Calculated properties

| Crystal | Space group | System | Method | Remark | Result | experimental value |
|---|---|---|---|---|---|---|
| Ga2 Ir1 | No. 189 | tin-on-gallium substitution (12-fold site), 1-in-18 replacement | DFT-r2SCAN | - | substitution energy 1.04 eV | - |
| Fe1 Ni1 Se4(001) slab | No. 14 | 11.5-Å-thick slab | DFT-HSE06 | - | largest atomic spin magnetic moment 2.057 Bohr magnetons | - |
| zircon-type LuVO4 | I41/amd | W substituting for Lu, 1 in 6 | DD-RSH-CAM | - | theoretical E_LUMO − E_HOMO 2.724 eV; total spin moment per cell 3 Bohr magnetons; largest atomic spin magnetic moment 1.079 Bohr magnetons | - |
| O4 Sn3 | No. 14 | - | BEEF-vdW | - | theoretical bandgap 2.01 eV | O4 Sn3 (P21/c): band gap 2.61 eV (nanostructure, diffuse reflectance) |
| Fe2Se3 | R-3c | - | SevenNet-0 (machine-learned potential) | - | cell volume per atom 16.9 Å^3/atom | - |
| Al2 C2 Nb1 Zr3(11-20) slab | No. 156 | 4.8-Å-thick slab | DFT-r2SCAN | - | electronic DOS in a window of about ±0.2 eV centered on the Fermi energy 0.643 states/eV per atom | - |
| Co4 Nb1 Ni1 | No. 216 | neutral niobium on the nickel site, supercell size: 24 atoms | r2SCAN+rVV10 | doubtful | total spin moment per cell 25.42 Bohr magnetons | - |
| Pb5SnS4Se2 | P-3m1 | (10-10) surface, 3.6 Å film | SOGGA | - | ionization energy 4.18 eV | - |
| Ge2 Se7 Sn6 Te1 | No. 139 | - | DFT-PBEsol | - | formation energy -0.35 eV/atom | - |
| In2 Ir3 V1(101) slab | No. 123 | 5.6-Å-thick slab | vdW-DF-cx | - | vacuum work function 4.17 eV | - |
| Se6 Ti2 Zr1 | No. 12 | - | r2SCAN+D3(BJ) | - | lattice parameter a 16.24 Å; b-axis length 3.628 Å; length of lattice vector c 7.572 Å; ρ 5.126 g/cm^3; average distance from each atom to its closest neighbor 2.564 Å; interaxial angle β in the conventional cell 106.3 deg | - |
| KNa2NiO2 | I4/mmm | neutral Ni vacancy, 30-atom cell, from the pure elements | DFT-PBEsol | - | defect formation energy 1.00 eV | - |
| BaAuZn2Ge | I4mm | In substituting for Au, 1 in 5 | DFT-HSE06 | - | substitution energy 0.49 eV | - |
| ordered Ta₀.₈Nb₀.₂C(001) slab | No. 87 | 4.4-Å-thick slab | DFT-HSE06 | doubtful | electronic DOS in a window of about ±0.2 eV centered on the Fermi energy 0.224 states/eV per atom | - |
| ordered PbSe₀.₆₂₅Te₀.₃₇₅ | No. 12 | antimony-on-tellurium substitution (site 1 of 2), 1-in-9 replacement | DFT-HSE06 | - | theoretical max. energy gap near E_F 0.723 eV; theoretical E_LUMO − E_HOMO 0.000 eV | - |
| Ag1 Ca3 Pd2(110) slab | No. 123 | 10.0-Å-thick slab | DFT-HSE06 | - | electronic DOS in a window of about ±0.2 eV centered on the Fermi energy 0.259 states/eV per atom | - |
| Mo1 Ta1 W2(010) slab | No. 44 | 4.5-Å-thick slab | r2SCAN+SOC | - | vacuum work function 4.59 eV | - |
| CsTiTe2 | C2/c | (001) surface, 5.9 Å film | DFT-r2SCAN | - | largest atomic spin magnetic moment 0.951 Bohr magnetons | - |
| BaAgGaGe2 | I-4m2 | (100) surface, 6.9 Å film | optB86b-vdW | - | vacuum work function 3.81 eV | - |
| Al2 C3 Nb2 Ti3 | No. 160 | neutral carbon vacancy (site 1 of 3), 40-atom cell, chemical potentials of the pure elements | DFT-PBEsol | - | defect formation energy 2.40 eV | - |
| Au1 Co1 Sn6 | No. 148 | nickel-on-cobalt substitution, 1-in-4 replacement | DFT (LDA) | doubtful: it includes the strain energy of another functional's geometry | substitution energy -0.47 eV | - |
| KCNS | Pbcm | (010) surface, 13.1 Å film | MACE-MPA-0 (machine-learned potential) | - | surface formation energy 0.20 J/m^2 | - |
| Nb4 Ti4 Zn1(100) slab | No. 139 | 14.0-Å-thick slab | DFT (LDA) | doubtful: it includes the strain energy of another functional's geometry | surface formation energy 2.57 J/m^2 | - |
| V12Al3Sn | Pmmm | neutral V vacancy (site 1 of 5), 32-atom cell, from the pure elements | PET-OMat-S (machine-learned potential) | - | defect formation energy 2.24 eV | - |
| Co8 Ga4 Nb1 Ta3 | No. 221 | - | WC | - | net magnetic moment μ 0.50 μ_B/atom | - |
| Ag2 Ba1 S2 Se1 Sn1 Te1 | No. 1 | - | DFT-r2SCAN | - | formation energy -0.83 eV/atom | - |
| LaScNi2Ga2 | P-3m1 | (10-10) surface, 3.7 Å film | r2SCAN+rVV10 | - | electronic DOS in a window of about ±0.2 eV centered on the Fermi energy 0.861 states/eV per atom | - |
| HfPdIn | P-62m | (10-10) surface, 6.6 Å film | DFT (LDA) | - | theoretical bandgap 0.00 eV | - |
| Mn2FePtNi4Pd4 | P1 | - | DFT-r2SCAN | - | formation energy -0.24 eV/atom | - |
| Ca4MgCdP2As2 | Cm | - | vdW-DF | - | m_e* 0.19 m_0 | - |
| Ag1 In3 S8 Sn2 | No. 160 | - | DFT-HSE06 | - | electronic DOS in a window of about ±0.4 eV centered on the Fermi energy 0.048 states/eV per atom | - |
| Cr1 Mo4 W4(110) slab | No. 69 | 8.0-Å-thick slab | HSE12s | - | vacuum work function 4.07 eV | - |